C4H12Al2B12Cl12 (P21/c): theory against experiment

Volume: measured: 15.47 Å³/atom (100 K, diffraction) | calculated: HSE06+D3 15.68 Å³/atom; SevenNet-0+D3(BJ) (machine-learned potential) 15.16 Å³/atom; r2SCAN+D3(BJ) 15.25 Å³/atom; r2SCAN+D4 15.42 Å³/atom; rVV10 15.03 Å³/atom